Crystal	Symmetry	Case	Functional	Remark	ω_max(Γ) [cm⁻¹]	lab value
Mn2PdAu	Fm-3m	-	PET-OMat-S (machine-learned potential)	not the ground state; without LO-TO splitting	182	-
ordered Ge0.1Si0.9	R3m	-	Tersoff (force field)	without LO-TO splitting	530	-
ordered GaSe0.75S0.25	P3m1	-	PET-OMat-S+D3(BJ) (machine-learned potential)	without LO-TO splitting	321	GaSe0.75S0.25 (alloy, P-6m2): highest zone-centre phonon 324.9 cm⁻¹ (300 K, Raman scattering)
Zn3SSeTe	P3m1	-	PET-MAD-S 1.6 (machine-learned potential)	without LO-TO splitting	308	-
orthorhombic InS	Pnnm	-	SevenNet-0 (machine-learned potential)	doubtful: it relaxed to a cell whose proportions differ from the given one's by over 8%; without LO-TO splitting	279	highest zone-centre phonon 317.6 cm⁻¹ (single crystal, 300 K, Raman scattering)
cadmium germanium nitride (CdGeN2)	P3m1	-	PBEsol	without LO-TO splitting	819	-
ordered CdS0.5Se0.5	P-4m2	-	LAK	without LO-TO splitting	245	-
Hf2LaKO6	Amm2	-	SevenNet-l3i5 (machine-learned potential)	without LO-TO splitting	741	-
BaSrNCl	R3m	-	SevenNet-l3i5 (machine-learned potential)	without LO-TO splitting	347	-
SC16 GaAs	Pa-3	at 1 GPa	PET-OMat-S (machine-learned potential)	without LO-TO splitting	240	GaAs (F-43m) at ambient pressure: highest zone-centre phonon 267.5 cm⁻¹ (zone-centre TO phonon)
InGaPSb	R3m	-1% biaxial strain in the (0001) plane	PET-OMAD-S (machine-learned potential)	without LO-TO splitting	333	-
rock-salt NbC	Fm-3m	at 4.5 GPa	PBEsol	without LO-TO splitting	557	NbC (Fm-3m) at ambient pressure: zone-centre TO phonon 17 THz (zone-centre optical mode, TO and LO not distinguished)